Calculated properties

Q: What does PBEsol give for rhombohedral NaNbO3 (sodium niobate) (R3m, no. 160)?
A: The me* is 0.68 m0.

Q: What does LDA give for rhombohedral WMoS4 (R3m, no. 160)?
A: The me* is 0.58 m0.

Q: What does PBEsol give for orthorhombic Ge2SiC (Pmm2, no. 25)?
A: The DOS within ~0.2 eV of EF is 0.151 states/eV per atom.

Task: estimate the r²SCAN result for monoclinic Nb3AsP2 (C2, no. 5) (-0.8% equibiaxial strain in (001)).
Answer: strain energy Es 3.082 meV per atom and mean in-plane normal stress in the tension-positive convention -3.554 GPa

Task: estimate the PBE result for a 2D form of WMoO6 (+1.2% uniaxial strain along the shortest lattice vector).
Answer: unit cell dimension a 3.769 Å, lattice parameter b 3.841 Å, mean nearest-neighbor separation 1.790 Å, z_max − z_min of the atomic positions 6.392 Å, shortest Mo–X distance (X in the first shell) 1.679 Å and longest Mo bond length in the first coordination shell 2.097 Å

Q: What does LDA give for orthorhombic Ga2AlAs3 (Imm2, no. 44) (+2% biaxial strain in (001), no Poisson relaxation)?
A: The lowest zone-center optical phonon frequency (negative if imaginary) is 78.11 cm^-1.

Task: estimate the PET-OMat-S (machine-learned potential) result for orthorhombic TaNbN2 (Imm2, no. 44) (ordered Imm2 structure with 75% unlike-atom pairs).
Answer: energy measured from that of the Imm2 ordering with an unlike-pair fraction of 58% -0.460 meV per atom

Task: estimate the PBEsol result for tetragonal Sc5In2N7 (I4/mmm, no. 139) (external pressure of 9 GPa).
Answer: ΔV/V0 -4.003 %

Q: What does r²SCAN give for PtInAl (F-43m) (+1.2% biaxial strain in the (001) plane)?
A: The mean atomic volume is 19.8 A^3/atom.

Task: estimate the PET-OMat-S (machine-learned potential) result for monoclinic Co6AsP (C2, no. 5).
Answer: polycrystalline shear modulus in the Voigt-Reuss-Hill approximation 52.11 GPa and Young's modulus (Voigt–Reuss–Hill average) 142.9 GPa

Task: estimate the PBE+D3(BJ) result for monoclinic ZrPtS4 (P2/m, no. 10) (-1% equibiaxial strain in (100)).
Answer: mean atomic volume 19.4 A^3/atom

Q: What does MACE-MPA-0 (machine-learned potential) give for tetragonal AlSc2InN4 (I4/mmm, no. 139)?
A: The formation energy per atom is -1.12 eV/atom.

Q: What does PET-MAD-S 1.6 (machine-learned potential) give for tetragonal Hf2Au (I4/mmm, no. 139)?
A: The lowest zone-center optical phonon frequency (negative if imaginary) is 84.40 cm^-1.

Task: estimate the PBEsol result for rhombohedral Na3LiCl3I (R3m, no. 160) (-1% equibiaxial strain in (0001)).
Answer: me* 0.38 m0

Q: What does RPBE give for tetragonal Y2MnNiPb2 (P-4m2, no. 115)?
A: The net spin moment is 0.78 μB per atom.

Q: What does PET-OMAD-S (machine-learned potential) give for cubic perovskite SrNbO3 (Pm-3m) (-1.5% uniaxial strain along [110])?
A: The mean atomic volume is 12.9 A^3/atom.
When unstrained SrNbO3 (Pnma) is measured, the volume is 13.07 Å³/atom (diffraction).